HSE06 hybrid DFT gives orthorhombic SnWO₄ (under biaxial strain of +2.25% in the (100) plane, other dimensions fixed) (remark: doubtful: the cell may not be fully relaxed; without LO-TO splitting) an ω_max(Γ) of 993 cm-1. When unstrained SnWO4 (Pnna) is measured, the highest zone-centre phonon is 778 cm⁻¹ (powder, micro-Raman spectroscopy).

SevenNet-0 (machine-learned potential) predicts that RuLaBa₂O₆ [No. 148] (remark: not the ground state; without LO-TO splitting) has an ω_max(Γ) of 698 cm-1.